Calculated properties

In experiments on PtSe2 (1T, P-3m1), the band gap is 0.62 eV (film, bilayer, scanning tunneling spectroscopy).
Task: estimate the r²SCAN+rVV10 result for 1T-platinum diselenide in P3̄m1 (under 2 GPa).
Answer: calculated band gap 0.00 eV

Task: estimate the DFT (LDA) result for TiSiC₂ in P3m1 ((0001) biaxial strain, ε = -1.5%).
Answer: calculated band gap 0.99 eV

Q: What does DFT-PBEsol give for hafnium zirconium nitride (HfZr₂N₃) in I4/mmm ((100) biaxial strain, ε = -1%)?
A: The calculated band gap is 0.00 eV.

Q: What does DFT-r2SCAN give for lead zirconium titanium oxide (Pb₃ZrTi₂O₉) in Pm (shear strain of +1.5% between the [100] and [010] directions)?
A: The calculated band gap is 2.48 eV.

Task: estimate the HSE06@PBE result for NaAlH4 in I41/a (-4.5% biaxial strain in the (001) plane).
Answer: calculated band gap 5.54 eV

Experimentally, Ta2O5 (phase not stated) has a band gap of 4.2 eV (300 K).
Task: estimate the DFT-HSE06 result for tantalum(V) oxide in Pbam.
Answer: calculated band gap 4.37 eV

Task: estimate the DFT-PBE result for a 2D sheet of molybdenum(IV) sulfide (uniaxial strain ε_yy = -0.8%, y in-plane and ⊥ shortest lattice vector).
Answer: calculated band gap 1.70 eV

Task: estimate the HSE06@PBE result for cubic perovskite cesium cadmium fluoride ((111) in-plane biaxial strain of +3%, no out-of-plane cell relaxation).
Answer: calculated band gap 5.10 eV

In experiments on WSSe (P3m1), the optical gap is 1.89 eV (film, 1 layer, 4 K, reflectance contrast and photoluminescence).
Q: What does DFT-r2SCAN give for WSSe in P3m1?
A: The calculated band gap is 0.61 eV.

Task: estimate the HSEsol result for ordered AlP₀.₄As₀.₆ in Imm2 (keeping the Ga₅P₂As₃ lattice).
Answer: calculated band gap 2.00 eV

Experimentally, Lu2O3 (Ia-3) has a band gap of 5.79 eV (optical spectra).
Task: estimate the GW (G0W0 from PBE) result for A-type lutetium(III) oxide in P3̄m1 (remark: doubtful).
Answer: calculated band gap 4.25 eV

Q: What does DFT-PBEsol give for NbZr2CGe2 in I-4m2?
A: The calculated band gap is 0.00 eV.

In experiments on CuInS2 (chalcopyrite, I-42d), the band gap is 1.53 eV (single crystal, 300 K, spectroscopic ellipsometry).
Task: estimate the DFT-HSE06 result for copper indium sulfide in P6₃/mmc.
Answer: calculated band gap 1.98 eV

Experiment gives GaP0.75As0.25 (alloy, F-43m) a band gap of 2.12 eV (300 K, indirect, single-crystal epitaxial film, optical measurement).
Q: What does HSE06+D3(BJ) give for Ga4P3As in P3m1?
A: The calculated band gap is 1.72 eV.

In the lab, K0.5Bi0.5TiO3 (alloy, P4mm) at ambient pressure shows an optical gap of 3.01 eV (ceramic, direct, (αhν)^2 plot, UV-visible Tauc plot).
Q: What does HSE06+D3(BJ)-ATM give for KBiTi2O6 in Fm-3m (at 4 GPa)?
A: The calculated band gap is 2.94 eV.

Q: What does DFT-PBE give for copper zinc zirconium selenide (Cu₂ZnZrSe₄) in I4̄2m?
A: The calculated band gap is 0.79 eV.